Relaxed structures from a DFT study of P on O's site in BaTiO3 (R3m)

They can include metastable forms and reference structures, such as a clean host or a free molecule. Learned potentials proposed many of the starting structures, and made any amorphous part.

A periodic cell (Ba12O35PTi12, charge -1), relaxed in r2SCAN with forces of up to 0.43 eV/Å left:
60
Lattice="-5.6797 6.5584 -4.6628 2.8399 8.198 4.6628 5.6797 6.5584 -4.6628" pbc="T T T"
Ba -0.015 9.83 -6.973
O 0.109 14.642 -6.979
O -2.821 9.826 -6.923
O 2.833 9.805 -6.895
O -1.378 12.304 -6.912
O 1.422 12.27 -6.936
Ti -0.037 13.151 -5.901
O 4.359 8.954 -4.697
Ba -2.8 11.491 -4.665
Ba 2.797 11.502 -4.698
Ba 2.824 21.278 -4.671
O -2.835 6.529 -4.58
O 2.852 6.539 -4.579
Ba -0.011 6.603 -4.627
O -4.15 8.973 -4.647
O -1.376 9.025 -4.579
O 0.009 11.45 -4.571
O 1.438 13.945 -4.578
O 2.842 16.376 -4.574
O 1.436 9.047 -4.548
O 4.233 13.921 -4.53
Ba 0.06 16.363 -4.542
Ti 5.748 9.792 -3.656
Ti -0.008 9.864 -3.52
Ti 2.816 14.722 -3.503
Ba -0.005 3.28 -2.331
Ba 2.779 8.126 -2.325
Ba -2.802 8.183 -2.296
O -4.127 10.62 -2.316
O -1.425 10.663 -2.257
Ba -0.067 13.149 -2.329
Ba 5.712 13.194 -2.322
O -1.389 15.584 -2.259
O -1.397 5.757 -2.228
O 1.413 5.762 -2.248
O 0.004 8.17 -2.224
P 4.274 10.647 -2.237
O 1.304 10.715 -2.201
O -2.834 13.084 -2.248
O 2.723 13.191 -2.2
O 1.429 15.603 -2.243
O 4.283 15.593 -2.228
Ti -0.001 6.51 -1.211
Ti -2.869 11.445 -1.244
Ti -0.007 16.398 -1.196
Ti 5.689 16.405 -1.201
Ti 2.611 11.583 -1.125
O 0.106 4.879 -0.024
O 4.255 7.419 0.034
Ba -0.061 9.815 0.028
O 7.057 12.289 0.046
O 1.449 7.385 0.09
O -1.399 12.306 0.096
O 2.746 9.836 0.159
O 1.36 12.329 0.156
O 4.222 12.386 0.167
Ti 2.806 8.245 1.097
Ti -0.092 13.143 1.144
Ti 5.638 13.088 1.095
O 1.401 9.014 2.396

A periodic cell (Ba12O35PTi12, charge +1), relaxed in r2SCAN with forces of up to 0.10 eV/Å left:
60
Lattice="-5.6797 6.5584 -4.6628 2.8399 8.198 4.6628 5.6797 6.5584 -4.6628" pbc="T T T"
Ba -0.011 9.838 -6.989
O 1.43 12.264 -6.977
O 0.09 14.616 -6.993
O -2.795 9.826 -6.942
O 2.883 9.831 -6.908
O -1.397 12.295 -6.91
Ti 2.761 8.315 -5.81
Ti -0.125 13.081 -5.822
O 4.385 8.845 -4.7
O -4.137 9.036 -4.703
Ba 2.709 11.538 -4.74
O -1.373 13.952 -4.686
O -2.819 6.557 -4.585
Ba -0.007 6.61 -4.642
O -1.346 9.05 -4.593
O 1.501 9.051 -4.611
O -0.024 11.488 -4.614
O 1.477 13.98 -4.593
O 4.284 13.99 -4.591
Ba 0.049 16.365 -4.597
O 2.886 16.453 -4.622
O 2.846 6.54 -4.532
O 5.246 11.338 -3.924
Ti 5.776 9.422 -3.599
Ti -2.937 4.993 -3.525
Ti -0.08 9.947 -3.483
Ti 2.829 14.671 -3.48
P 4.433 10.83 -2.478
Ba -0.012 3.295 -2.34
Ba -2.808 8.168 -2.3
O 0.021 8.21 -2.277
Ba 2.793 8.167 -2.318
O -4.088 10.585 -2.278
O -1.39 10.671 -2.298
O 1.326 10.736 -2.265
Ba -0.038 13.158 -2.311
O 2.811 13.224 -2.271
O -1.351 15.607 -2.308
O 1.459 15.614 -2.278
O -1.368 5.767 -2.183
Ba 5.764 13.352 -2.239
O 4.321 15.632 -2.24
O 1.362 5.723 -2.123
Ti 0.033 16.419 -1.268
Ti -0.024 6.712 -1.245
Ti -2.898 11.352 -1.149
Ti 2.639 11.538 -1.084
O 2.918 9.938 -0.099
Ba 2.802 4.926 0.046
O 7.079 12.304 0.021
Ba -2.846 14.64 -0.036
O 1.442 7.401 0.055
Ba -0.018 9.875 0.061
O -1.364 12.324 0.061
O 1.401 12.355 0.08
O 4.236 12.409 0.164
Ti 5.634 13.114 1.108
Ti 2.791 8.169 1.212
O 2.874 6.62 2.306
O 1.527 9.056 2.274

A periodic cell (Ba12O35PTi12, charge +3), relaxed in r2SCAN with forces of up to 0.25 eV/Å left:
60
Lattice="-5.6797 6.5584 -4.6628 2.8399 8.198 4.6628 5.6797 6.5584 -4.6628" pbc="T T T"
Ba -0.052 9.837 -6.991
O 0.015 14.552 -6.999
O -2.828 9.764 -6.92
O 2.848 9.851 -6.917
O -1.438 12.245 -6.876
O 1.425 12.23 -6.948
Ti 2.663 8.368 -5.833
Ti -0.164 13.027 -5.774
O -4.107 8.95 -4.688
O 4.201 8.855 -4.69
O -1.392 13.895 -4.653
O -2.832 6.497 -4.564
Ba -0.01 6.592 -4.625
O -1.349 9.026 -4.57
O 1.429 9.06 -4.604
O -0.016 11.453 -4.571
Ba 2.757 11.54 -4.623
O 1.452 13.931 -4.576
O 4.269 13.957 -4.591
O 2.805 16.362 -4.621
O 2.806 6.523 -4.511
Ba 0.014 16.326 -4.513
Ti 5.686 9.156 -3.757
Ti 2.794 14.767 -3.563
Ti -0.118 9.873 -3.524
Ti -2.864 5.066 -3.37
P 5.273 10.951 -2.584
Ba -0.004 3.321 -2.325
Ba -2.856 8.201 -2.27
O 0.001 8.216 -2.256
Ba 2.786 8.176 -2.294
O -1.476 10.631 -2.291
O -2.866 13.036 -2.273
Ba -0.022 13.118 -2.299
Ba 5.732 13.586 -2.252
O -1.37 15.527 -2.283
O 1.444 15.545 -2.269
O 4.256 15.68 -2.259
O -1.447 5.751 -2.223
O 1.562 10.69 -2.239
O 6.839 10.691 -2.194
O 2.9 13.108 -2.23
O 1.317 5.738 -2.146
Ti 0.004 16.369 -1.263
Ti 0.007 6.729 -1.199
Ti -2.79 11.553 -1.11
Ti 2.694 11.643 -1.062
Ba -2.842 14.573 -0.058
O 2.953 9.821 0.006
Ba -0.019 9.91 0.028
O -1.478 12.25 0.018
Ba 2.744 4.919 0.052
O 1.415 7.409 0.054
O 1.427 12.298 0.071
O 4.253 12.309 0.127
O 7.052 12.303 0.066
O -0.173 4.737 0.493
Ti 2.798 8.32 1.135
Ti 5.651 13.104 1.099
O 1.548 9.093 2.29

A periodic cell (Ba12O35PTi12, atomic moments summing to 0.6 μB), relaxed in r2SCAN:
60
Lattice="-5.6797 6.5584 -4.6628 2.8399 8.198 4.6628 5.6797 6.5584 -4.6628" pbc="T T T"
Ba -0.023 9.835 -6.98
O 0.109 14.631 -6.971
O -2.831 9.816 -6.93
O 2.831 9.809 -6.888
O -1.387 12.296 -6.916
O 1.425 12.263 -6.931
Ti -0.062 13.163 -5.891
Ba -2.805 11.494 -4.673
Ba 2.785 11.509 -4.704
O -2.841 6.531 -4.579
O 2.844 6.528 -4.578
Ba -0.017 6.607 -4.62
O -4.136 8.973 -4.644
O -1.367 9.029 -4.575
O 4.35 9.013 -4.62
O 0.01 11.445 -4.564
O 1.441 13.94 -4.572
O 2.837 16.367 -4.572
O 1.435 9.039 -4.55
O 4.236 13.915 -4.534
Ba 0.069 16.346 -4.529
Ti 5.805 9.789 -3.708
Ti -2.971 4.966 -3.505
Ti -0.018 9.854 -3.544
Ti 2.811 14.725 -3.525
Ba -0.015 3.283 -2.333
O 1.404 5.751 -2.275
Ba 2.761 8.098 -2.321
Ba -2.812 8.191 -2.297
O -4.196 10.632 -2.297
O -1.433 10.664 -2.252
Ba -0.085 13.141 -2.333
Ba 5.719 13.216 -2.332
O -1.387 15.578 -2.255
O -1.403 5.764 -2.225
O 0.005 8.176 -2.22
P 4.276 10.628 -2.225
O 1.381 10.721 -2.2
O -2.845 13.076 -2.244
O 2.719 13.2 -2.19
O 1.424 15.602 -2.247
O 4.285 15.599 -2.225
Ti -0.013 6.517 -1.221
Ti -2.881 11.456 -1.246
Ti -0.002 16.381 -1.224
Ti 5.653 16.414 -1.212
Ti 2.569 11.645 -1.089
O 0.114 4.876 -0.026
O 4.256 7.415 0.028
Ba -0.067 9.823 0.029
O 7.056 12.287 0.05
Ba 8.488 14.728 -0.005
O 1.448 7.388 0.09
O -1.414 12.31 0.095
O 4.236 12.337 0.101
O 2.739 9.831 0.175
O 1.353 12.336 0.169
Ti 2.788 8.252 1.102
Ti 5.638 13.088 1.085
O 1.402 9.022 2.428

A periodic cell (Ba12O35PTi12, charge +2, atomic moments summing to 0.6 μB), relaxed in r2SCAN with forces of up to 0.16 eV/Å left:
60
Lattice="-5.6797 6.5584 -4.6628 2.8399 8.198 4.6628 5.6797 6.5584 -4.6628" pbc="T T T"
O -2.803 9.816 -6.951
O 1.43 12.263 -6.973
O 0.099 14.599 -6.997
O 2.885 9.84 -6.899
O -1.402 12.284 -6.913
Ti 2.746 8.331 -5.81
Ti -0.138 13.068 -5.815
Ba 2.687 11.558 -4.758
O -4.121 9.03 -4.706
O -1.379 13.951 -4.69
Ba 2.823 21.185 -4.706
O -2.818 6.556 -4.584
Ba -0.005 6.611 -4.641
O 4.378 8.882 -4.65
O -1.334 9.055 -4.589
O 1.498 9.062 -4.602
O -0.021 11.488 -4.612
O 1.471 13.979 -4.594
O 4.286 13.986 -4.589
Ba 0.039 16.351 -4.592
O 2.877 16.454 -4.633
O 2.847 6.538 -4.526
O 5.246 11.328 -3.898
Ti 5.817 9.373 -3.606
Ti -2.958 5.002 -3.518
Ti -0.094 9.928 -3.507
Ti 2.822 14.665 -3.483
P 4.484 10.847 -2.515
Ba -0.009 3.296 -2.335
Ba -2.799 8.17 -2.29
O 0.03 8.225 -2.278
Ba 2.795 8.155 -2.304
O -4.137 10.584 -2.273
O -1.374 10.669 -2.301
O 1.429 10.747 -2.266
Ba -0.047 13.146 -2.314
O 2.815 13.234 -2.267
O -1.352 15.598 -2.308
O 1.451 15.614 -2.288
Ba 2.819 18.035 -2.336
O 1.373 5.726 -2.156
O -1.36 5.771 -2.174
Ba 5.763 13.404 -2.23
O 4.32 15.651 -2.234
Ti -0.023 6.726 -1.253
Ti 0.028 16.399 -1.284
Ti -2.919 11.357 -1.144
Ti 2.61 11.557 -1.041
O 2.914 9.94 -0.084
Ba 2.799 4.927 0.04
O 7.084 12.298 0.01
O 1.437 7.392 0.055
Ba -0.029 9.875 0.064
O -1.367 12.325 0.061
O 1.404 12.356 0.096
O 4.258 12.372 0.107
Ti 5.627 13.114 1.11
Ti 2.786 8.169 1.21
O 2.865 6.616 2.298
O 1.528 9.061 2.292

A periodic cell (Ba12O35PTi12, charge +5), relaxed in r2SCAN with forces of up to 0.21 eV/Å left:
60
Lattice="-5.6797 6.5584 -4.6628 2.8399 8.198 4.6628 5.6797 6.5584 -4.6628" pbc="T T T"
O -1.342 12.311 -6.996
O 1.399 12.303 -6.983
O 2.87 9.739 -6.866
O -2.77 9.797 -6.898
O 1.468 17.132 -6.929
Ti 2.901 8.236 -5.828
Ti 0.053 12.881 -5.605
Ba -2.809 11.43 -4.676
Ba 2.888 11.436 -4.714
O -1.332 13.883 -4.731
O 1.433 13.856 -4.749
O -2.841 6.515 -4.586
O 1.415 8.933 -4.635
O -1.401 8.967 -4.59
O 0.011 11.389 -4.618
O 2.956 16.356 -4.634
O 1.499 18.815 -4.59
O -4.286 8.981 -4.521
O 4.319 8.974 -4.505
Ba 0.358 16.201 -4.451
Ti 5.808 9.947 -3.658
Ti -0.021 9.639 -3.562
Ti 3.108 4.908 -3.477
Ti -2.987 5.011 -3.54
Ti 3.093 14.758 -3.538
O 1.317 10.555 -2.413
O 2.853 13.175 -2.443
Ba -0.289 13.267 -2.389
O -1.377 5.724 -2.25
O 1.399 5.689 -2.285
Ba -2.783 8.139 -2.323
O 0.003 8.15 -2.315
Ba 2.811 8.075 -2.339
O -1.433 10.664 -2.29
Ba 5.753 13.096 -2.287
O 4.325 15.515 -2.318
Ba 2.913 17.973 -2.323
O 1.446 15.542 -2.207
O -1.363 15.585 -2.243
O 4.553 10.259 -2.007
Ti 1.925 11.96 -1.529
Ti 0.019 6.495 -1.313
Ti -2.782 11.335 -1.203
Ti 0.069 16.372 -1.243
P 3.728 10.877 -0.842
O -1.364 7.369 0.047
O 1.496 7.418 0.042
Ba 0.03 9.8 0.026
O 4.501 11.923 -0.006
O -1.387 12.297 0.031
Ba -2.831 14.737 -0.027
Ba 2.904 14.71 -0.001
O 0.023 4.911 0.07
O 3.17 9.75 0.057
O 1.346 12.314 0.127
O 5.694 14.61 0.054
Ti 2.744 8.079 1.214
O 2.825 6.553 2.323
O 1.468 9.004 2.34
Ba 2.88 11.444 2.323

A periodic cell (Ba12O35PTi12, charge +4, atomic moments summing to 0.8 μB), relaxed in r2SCAN with forces of up to 0.26 eV/Å left:
60
Lattice="-5.6797 6.5584 -4.6628 2.8399 8.198 4.6628 5.6797 6.5584 -4.6628" pbc="T T T"
Ba -0.058 9.836 -6.981
O 1.417 12.252 -6.953
O -0.004 14.606 -6.985
O -2.834 9.756 -6.91
O 2.847 9.865 -6.918
O -1.431 12.253 -6.881
Ti 2.659 8.392 -5.832
Ti -0.166 13.021 -5.769
O -4.153 8.941 -4.68
O 4.226 8.862 -4.689
O -2.833 6.509 -4.568
Ba -0.002 6.586 -4.63
O -1.367 9.025 -4.568
O 1.426 9.065 -4.607
O -0.027 11.458 -4.585
Ba 2.734 11.543 -4.627
O -1.401 13.895 -4.649
O 1.461 13.933 -4.574
O 4.277 13.957 -4.591
O 2.811 16.358 -4.625
O 2.814 6.512 -4.516
Ba 0.014 16.308 -4.501
Ti 5.7 9.153 -3.754
Ti 2.813 14.752 -3.572
Ti -0.13 9.874 -3.52
Ti -2.855 5.085 -3.362
P 5.289 11.019 -2.575
Ba -0.004 3.314 -2.351
Ba -2.846 8.198 -2.262
O 0.004 8.217 -2.268
Ba 2.78 8.165 -2.301
O -1.471 10.625 -2.291
O -2.871 13.014 -2.257
Ba -0.021 13.112 -2.312
O -1.373 15.521 -2.28
O 1.439 15.539 -2.262
O 4.265 15.687 -2.258
O 1.315 5.728 -2.159
O -1.444 5.759 -2.222
O 1.551 10.684 -2.24
O 6.78 10.693 -2.189
O 2.931 13.083 -2.243
Ba 5.739 13.61 -2.242
Ti 0.026 16.347 -1.277
Ti 0.014 6.739 -1.214
Ti -2.743 11.553 -1.07
Ti 2.674 11.632 -1.061
Ba -2.841 14.562 -0.05
Ba 2.758 4.928 0.045
O 2.941 9.813 0.003
Ba -0.014 9.907 0.025
O -1.454 12.259 0.027
O 1.412 7.393 0.054
O 1.424 12.307 0.063
O 4.28 12.277 0.087
O 7.07 12.291 0.065
O -0.228 4.743 0.533
Ti 2.802 8.316 1.132
Ti 5.655 13.094 1.089
O 1.534 9.082 2.296

A periodic cell (Ba12O35PTi12, charge +7), relaxed in r2SCAN with forces of up to 0.23 eV/Å left:
60
Lattice="-5.6797 6.5584 -4.6628 2.8399 8.198 4.6628 5.6797 6.5584 -4.6628" pbc="T T T"
O 1.285 12.343 -7.02
Ba -0.004 9.839 -6.923
O 2.777 9.76 -6.934
Ti -2.909 8.23 -5.782
Ti -0.072 12.994 -5.549
Ba 2.736 11.526 -4.85
O 1.315 13.919 -4.712
O -2.941 6.577 -4.556
O 1.347 8.996 -4.632
O 4.222 8.954 -4.636
O -0.116 11.459 -4.617
O 4.204 13.926 -4.605
O 2.92 16.407 -4.635
O 1.36 18.824 -4.543
O -1.527 9.134 -4.441
Ba 0.343 16.306 -4.179
Ti 5.595 9.88 -3.752
Ti 0.025 9.662 -3.611
Ti -3.075 5.046 -3.542
Ti 3.015 14.779 -3.528
Ti 2.943 5.011 -3.308
O 3.384 10.674 -2.601
Ba 2.621 7.979 -2.462
O 2.597 13.245 -2.359
O 1.306 5.672 -2.321
O -1.467 5.766 -2.287
O 4.217 5.827 -2.305
Ba -2.95 8.202 -2.273
O -0.094 8.214 -2.281
O -4.111 10.737 -2.251
Ba 5.637 13.128 -2.326
Ba -0.238 13.34 -2.289
O 4.231 15.526 -2.313
O 2.781 3.341 -2.223
O 0.791 10.852 -2.245
O 1.371 15.671 -2.032
O 5.06 9.233 -1.822
Ti 2.133 11.792 -1.434
Ti -0.118 6.507 -1.3
P 4.016 10.245 -1.291
Ti 5.717 16.423 -1.295
Ti -3.088 11.555 -0.979
O 4.331 11.582 -0.582
O 2.939 9.659 -0.346
O -0.114 4.907 0.036
Ba 2.721 4.898 0.035
Ba -0.044 9.809 0.043
O -1.439 12.303 -0.025
O 5.568 14.548 0.042
Ba 2.776 14.749 0
Ba 8.426 14.783 -0.029
O 4.195 7.326 0.065
O 1.398 7.366 0.052
O 1.345 12.35 0.08
O 1.285 2.451 0.173
Ti 2.712 8.002 1.145
Ba 2.813 11.449 2.195
O 1.378 9.034 2.294
O 2.794 6.578 2.377
O 4.247 9.141 2.449

A periodic cell (Ba12O35PTi12, charge +6, atomic moments summing to 0.8 μB), relaxed in r2SCAN with forces of up to 0.38 eV/Å left:
60
Lattice="-5.6797 6.5584 -4.6628 2.8399 8.198 4.6628 5.6797 6.5584 -4.6628" pbc="T T T"
O -1.335 12.308 -6.993
O 1.402 12.309 -6.974
O 2.87 9.727 -6.861
O -2.79 9.787 -6.93
O 1.443 17.103 -6.925
Ti 2.88 8.23 -5.818
Ti 0.068 12.887 -5.594
Ba -2.794 11.439 -4.681
Ba 2.91 11.429 -4.718
O -1.312 13.908 -4.737
O 1.446 13.853 -4.729
O -2.844 6.506 -4.595
Ba 0.066 6.537 -4.645
O 1.425 8.942 -4.624
O -4.254 8.977 -4.563
O -1.392 8.974 -4.604
O 0.025 11.401 -4.593
O 4.314 13.922 -4.605
O 2.949 16.356 -4.634
O 1.457 18.801 -4.598
O 4.34 8.971 -4.5
Ba 0.372 16.191 -4.442
Ti 5.843 9.932 -3.697
Ti -0.03 9.642 -3.556
Ti -2.998 5.018 -3.525
Ti 3.085 14.757 -3.542
Ti 3.112 4.936 -3.445
O 1.348 10.557 -2.383
O 2.855 13.156 -2.419
Ba -0.292 13.276 -2.382
O -1.375 5.727 -2.254
O 1.408 5.69 -2.292
Ba -2.771 8.14 -2.324
Ba 2.819 8.054 -2.343
O 0.01 8.155 -2.311
O -1.433 10.663 -2.285
Ba 5.769 13.103 -2.292
O 4.318 15.511 -2.312
O -1.371 15.58 -2.279
Ba 2.911 17.976 -2.318
O 1.443 15.534 -2.209
O 4.505 10.316 -2.066
Ti 1.908 11.973 -1.501
Ti 0.023 6.492 -1.312
Ti 0.06 16.374 -1.252
Ti -2.777 11.337 -1.19
P 3.787 10.825 -0.83
O 4.41 11.978 -0.061
O 1.508 7.415 0.041
Ba 0.016 9.782 0.041
O 3.104 9.771 0.015
O -1.398 12.291 0.034
Ba -2.829 14.734 -0.027
O 0.043 4.908 0.054
O 1.341 12.308 0.144
O 5.697 14.615 0.059
Ti 2.739 8.056 1.241
O 2.829 6.536 2.323
O 1.478 8.993 2.335
Ba 2.87 11.452 2.344

A periodic cell (Ba12O35PTi12, charge +5), relaxed in r2SCAN with forces of up to 0.20 eV/Å left:
60
Lattice="-5.6797 6.5584 -4.6628 2.8399 8.198 4.6628 5.6797 6.5584 -4.6628" pbc="T T T"
O -1.366 12.27 -7.03
O 1.477 12.255 -6.955
O 0.127 14.747 -6.961
O -2.756 9.797 -6.92
O 2.883 9.769 -6.929
Ba 0.052 9.863 -6.94
Ti 2.764 8.287 -5.856
Ti 0.074 13.248 -5.805
Ba -5.637 6.567 -4.65
O 1.477 8.955 -4.687
Ba 2.875 11.476 -4.696
O -1.333 13.885 -4.714
O 1.496 13.899 -4.667
O 2.966 16.392 -4.7
O 1.543 18.752 -4.735
O -2.801 6.531 -4.563
Ba 0.064 6.607 -4.643
O -1.378 8.99 -4.604
O 4.291 8.974 -4.634
O 0.013 11.427 -4.64
O -4.214 9.049 -4.548
Ba 0.37 16.255 -4.445
Ti 5.659 9.687 -3.692
Ti -0.136 9.932 -3.586
Ti 3.05 14.772 -3.573
Ti 3 5.002 -3.434
Ti -2.81 5.105 -3.396
Ba -0.222 13.32 -2.48
O 1.328 10.556 -2.393
O -1.489 10.663 -2.358
O 2.856 13.226 -2.405
O 4.323 15.55 -2.351
Ba 0.052 3.272 -2.318
O 1.466 5.692 -2.322
O 0.036 8.107 -2.259
Ba -2.76 8.187 -2.332
Ba 2.85 8.165 -2.346
O -2.84 13.08 -2.346
Ba 5.745 13.154 -2.314
O -1.36 15.584 -2.251
O -1.368 5.724 -2.238
O 1.463 15.578 -2.221
O 4.697 10.548 -2.009
Ti 1.93 11.985 -1.515
Ti 0.084 6.596 -1.25
Ti 0.085 16.415 -1.232
Ti -2.59 11.574 -0.964
P 3.776 10.978 -0.833
Ba 2.857 4.931 -0.053
O -1.355 7.376 0.046
O 1.512 7.411 0.009
Ba 0.067 9.795 0.037
O 3.256 9.781 0.004
O -1.325 12.319 0.02
O 5.722 14.625 0.031
O 4.501 12.015 0.051
O 1.375 12.327 0.141
O 0.07 4.837 0.219
Ti 2.771 8.113 1.249
O 1.522 9.006 2.267

A periodic cell (Ba12O35PTi12, charge +3), relaxed in r2SCAN with forces of up to 0.27 eV/Å left:
60
Lattice="-5.6797 6.5584 -4.6628 2.8399 8.198 4.6628 5.6797 6.5584 -4.6628" pbc="T T T"
O 1.341 12.391 -7.027
O -2.807 9.782 -6.88
O -1.414 12.321 -6.915
Ti -0.029 13.083 -5.774
Ba 2.758 11.503 -5.063
Ba 5.65 6.577 -4.653
Ba -2.83 11.447 -4.651
O 0.017 11.546 -4.657
O 2.826 6.519 -4.555
O -2.853 6.572 -4.606
Ba 0.028 6.576 -4.631
O -4.278 9.031 -4.575
O -1.379 9.021 -4.599
O 1.396 9.05 -4.632
O 4.265 9.069 -4.575
O -1.421 13.955 -4.594
O 1.445 13.952 -4.632
O 4.248 13.982 -4.623
Ba 0.052 16.388 -4.618
O 2.857 16.383 -4.617
Ti -0.026 9.694 -3.59
Ti 5.742 9.722 -3.57
Ti 2.895 14.797 -3.636
Ti 2.959 4.978 -3.481
P 3.374 11.269 -2.474
O -1.36 5.812 -2.302
Ba 2.818 8.116 -2.308
Ba -2.827 8.213 -2.343
O 0.046 8.316 -2.31
O 5.597 8.36 -2.265
O -1.409 10.714 -2.26
O 1.845 10.709 -2.297
O 3.028 12.863 -2.327
O -2.808 13.113 -2.26
Ba 0.067 13.081 -2.34
Ba 5.783 13.186 -2.298
O 1.44 15.516 -2.273
O 4.267 15.539 -2.279
Ba 2.83 18.015 -2.347
O 5.656 17.961 -2.314
O 1.415 5.784 -2.208
O 7.079 10.723 -2.247
O -1.366 15.553 -2.24
Ba 0.002 3.269 -2.101
Ti -2.815 11.459 -1.251
Ti 0.035 16.338 -1.297
Ti 5.663 16.399 -1.261
Ti 0.007 6.452 -1.167
Ti 2.797 11.486 -0.383
Ba -0.015 9.807 0.009
O -1.451 12.33 0.049
O 0.003 4.985 0.054
O 1.476 7.425 0.111
O 7.06 12.321 0.092
O 1.265 12.387 0.093
O 2.859 9.806 0.247
O 4.264 12.318 0.271
Ti -0.144 13.211 1.049
Ti 2.86 8.069 1.189
O 1.4 9.015 2.449

A periodic cell (Ba12O35PTi12, charge +6, atomic moments summing to 0.8 μB), relaxed in r2SCAN with forces of up to 0.35 eV/Å left:
60
Lattice="-5.6797 6.5584 -4.6628 2.8399 8.198 4.6628 5.6797 6.5584 -4.6628" pbc="T T T"
O -1.361 12.285 -7.02
O -2.769 9.787 -6.947
O 2.879 9.768 -6.929
Ba 0.058 9.871 -6.934
O 1.472 12.275 -6.95
O 0.138 14.791 -6.94
Ti 2.765 8.284 -5.86
Ti 0.085 13.258 -5.8
O 1.478 8.963 -4.683
O 4.294 8.956 -4.653
Ba -2.812 11.487 -4.712
Ba 2.888 11.475 -4.705
O -1.328 13.918 -4.705
O 1.491 13.898 -4.655
O 2.966 16.386 -4.691
O 1.519 18.743 -4.738
O -2.803 6.526 -4.574
Ba -5.63 6.556 -4.65
Ba 0.068 6.622 -4.631
O -4.207 9.022 -4.587
O -1.38 9 -4.619
O 0.018 11.443 -4.624
Ba 0.393 16.254 -4.433
Ti 5.678 9.653 -3.726
Ti -0.133 9.928 -3.594
Ti 3.053 14.776 -3.57
Ti 3.016 5.014 -3.41
Ti -2.82 5.112 -3.386
Ba -0.217 13.329 -2.473
Ba 2.85 8.149 -2.362
O 1.345 10.573 -2.382
O 2.868 13.201 -2.387
Ba 0.045 3.28 -2.305
O 1.47 5.691 -2.315
O 0.043 8.111 -2.256
Ba -2.749 8.196 -2.327
O -1.47 10.669 -2.346
O -2.834 13.07 -2.339
Ba 5.762 13.164 -2.315
O 4.319 15.542 -2.347
O -1.368 15.58 -2.299
O -1.372 5.727 -2.243
O 1.464 15.569 -2.223
O 4.618 10.559 -2.063
Ti 1.92 11.996 -1.495
Ti 0.089 6.601 -1.246
Ti 0.085 16.409 -1.237
Ti -2.592 11.561 -0.956
P 3.846 10.934 -0.814
O 1.514 7.401 0.009
O 3.166 9.82 -0.038
O 4.434 12.058 0.011
O -1.333 12.315 0.026
O 5.722 14.616 0.04
O -1.356 7.372 0.055
Ba 0.061 9.786 0.051
O 1.371 12.326 0.144
O 0.084 4.814 0.234
Ti 2.778 8.076 1.274
O 1.523 8.995 2.267
